Simulation summary

formula & space group & functional & result & lab value \\
\hline
KLaO$_{2}$ & P6$_{3}$/mmc & DFT-r2SCAN & volume 18.7 Å³ per atom & KLaO2 (R-3m): volume = 18.49 Å³/atom (diffraction) \\
Fm-3m LiH(100) on R-3m CdCN2(01-12) & - & r²SCAN+rVV10 & work of separation 0.552 J/m²; shortest distance across 2.00 Å; interface dipole -0.816 eV & - \\